DFT results

Task: estimate the r2SCAN result for Mg2Te3O8 (C2/c).
Answer: κL along the highest-κ direction at room temperature (r2SCAN, BTE) 3.97 W/mK

Q: What does r2SCAN give for BYF (BaY2F8) (C2/m)?
A: The κL along the highest-κ direction at room temperature (r2SCAN, BTE) is 3.39 W/mK.

Q: What does r2SCAN give for cadmium metaniobate (CdNb2O6) (Pbcn)?
A: The κL along the highest-κ direction at room temperature (r2SCAN, BTE) is 5.52 W/mK.

Q: What does r2SCAN give for ordered Cd0.8Zn0.2O (R3m)?
A: The κL along the highest-κ direction at room temperature (r2SCAN, BTE) is 7.62 W/mK.

Q: What does r2SCAN+rVV10 give for Ba3TaP3O (Pnma)?
A: The κL along the highest-κ direction at room temperature (r2SCAN, BTE) is 2.73 W/mK.

Q: What does r2SCAN+rVV10 give for Bi2TeS2 (R-3m) (temperature: 300)?
A: The κL along the highest-κ direction at room temperature (r2SCAN, BTE) is 2.39 W/mK, the Tr(κL)/3 of the isotopically pure material at room temperature (BTE, r2SCAN functional) is 1.85 W/mK, the four-phonon contribution to the total scattering rate of heat-carrying phonons at room temperature (BTE, r2SCAN) is 12.4 %, the phonon mean free path at 50% cumulative lattice thermal conductivity at room temperature (BTE, r2SCAN) is 13.7 nm, the lattice thermal conductivity along the a axis at room temperature from the Boltzmann transport equation with r2SCAN is 2.39 W/mK and the component of the lattice thermal conductivity tensor along b at room temperature (DFT-r2SCAN, BTE) is 2.39 W/mK.

Task: estimate the r2SCAN+rVV10 result for Ga2GeSe (I-42d).
Answer: κL along the highest-κ direction at room temperature (r2SCAN, BTE) 10.77 W/mK

Q: What does r2SCAN give for Cd4OF6 (P42/nmc)?
A: The κL along the highest-κ direction at room temperature (r2SCAN, BTE) is 3.23 W/mK.

Q: What does r2SCAN give for Zn4TeSe2S (I-42m)?
A: The κL along the highest-κ direction at room temperature (r2SCAN, BTE) is 12.89 W/mK and the lattice thermal conductivity enhancement on isotopic purification at room temperature (r2SCAN) is 4.5 %.

Task: estimate the r2SCAN result for MgZn2S3 (Cmc21).
Answer: κL along the highest-κ direction at room temperature (r2SCAN, BTE) 16.80 W/mK and lattice thermal conductivity enhancement on isotopic purification at room temperature (r2SCAN) 2.95 %

Q: What does r2SCAN give for Cu2InS3 (Cc) (temperature: 300) (remark: without scattering by electrons; metallic, and in good metals electrons carry most of the heat; the lattice part leaves out scattering by electrons, so may be too high)?
A: The κL along the highest-κ direction at room temperature (r2SCAN, BTE) is 13.57 W/mK, the Tr(κL)/3 of the isotopically pure material at room temperature (BTE, r2SCAN functional) is 12.89 W/mK, the lattice thermal conductivity along the a axis at room temperature from the Boltzmann transport equation with r2SCAN is 13.27 W/mK, the component of the lattice thermal conductivity tensor along b at room temperature (DFT-r2SCAN, BTE) is 12.12 W/mK and the lattice thermal conductivity along [001] at room temperature obtained by solving the BTE with r2SCAN force constants is 13.25 W/mK.

Q: What does r2SCAN give for MgZn2Se3 (Imm2) (temperature: 300)?
A: The κL along the highest-κ direction at room temperature (r2SCAN, BTE) is 14.59 W/mK, the Tr(κL)/3 of the isotopically pure material at room temperature (BTE, r2SCAN functional) is 14.22 W/mK, the four-phonon contribution to the total scattering rate of heat-carrying phonons at room temperature (BTE, r2SCAN) is 14.1 %, the phonon mean free path at 50% cumulative lattice thermal conductivity at room temperature (BTE, r2SCAN) is 148.1 nm, the lattice thermal conductivity along the a axis at room temperature from the Boltzmann transport equation with r2SCAN is 13.15 W/mK and the component of the lattice thermal conductivity tensor along b at room temperature (DFT-r2SCAN, BTE) is 14.59 W/mK.
In the lab, MgZn2Se3 (alloy, P63mc) shows a thermal conductivity of 2.287 W/(m K) (295 K, photopyroelectric calorimetry).